* Rh5CoAl4 in P4/mmm: DFT-HSE06 density of electronic states g(E) within roughly 0.2 eV on either side of the Fermi level 0.215 states/eV per atom, spin polarisation in the vicinity of the Fermi level -36.95 %, largest atomic spin magnetic moment 2.401 Bohr magnetons
* Zn2Cd2SSe2Te in Amm2: PET-OMAD-S (machine-learned potential) polycrystalline shear wave velocity 1.906 km s⁻¹, Debye characteristic temperature from elastic data 215.9 K
* Fe3Ga2(10-11) slab in R-3m, 12.5-Å-thick slab: DFT-PBEsol density of electronic states g(E) within roughly 0.2 eV on either side of the Fermi level 0.776 states/eV per atom, spin polarisation in the vicinity of the Fermi level -39.25 %, largest atomic spin magnetic moment 2.296 Bohr magnetons
* TiRuGe in Pnma, neutral Ru-on-Ti antisite, 24-atom cell, from the pure elements: SOGGA (remark: doubtful: it includes the strain energy of another functional's geometry) energy of formation 1.4 eV
* Li2TeCl6 in P-31m, freestanding sheet, 1 ML: r2SCAN+D3(BJ)-ATM electron band mass 1.13 m_0
* YBiV2O8(100) slab in I-4m2, 7.2-Å-thick slab: DFT-PBEsol calculated E_g (direct) 3.309 eV; vs experiment: bulk Bi0.5Y0.5VO4 (alloy, I41/amd): band gap 2.7 eV (diffuse reflectance onset)
* PdCuTe4 in P2/m: DFT-r2SCAN lattice constant a 5.302 angstrom, unit-cell parameter b 3.999 angstrom, c 7.147 angstrom
* Mg2HfGa5(100) slab in I4/mmm, 8.0-Å-thick slab: DFT-HSE06 (remark: doubtful: it includes the strain energy of another functional's geometry) surface energy 1.0 J/m²
* Ir4Co in I4/m: DFT-r2SCAN V/N 14 Å³ per atom
* TlSe-type In0.5Ga0.5Te, substitutional Cd impurity at the In site (CdIn), 1 out of 8: SevenNet-l3i5 (machine-learned potential) substitution energy 0.4 eV
* Sc3GeS2 in Immm: DFT-r2SCAN formation energy from the elements -1.8 eV per atom
* Ta2Nb5Pd in I4/mmm, neutral antisite Nb on the Pd sublattice (NbPd), 32-site supercell: HISS density of electronic states g(E) within roughly 0.4 eV on either side of the Fermi level 0.848 states/eV per atom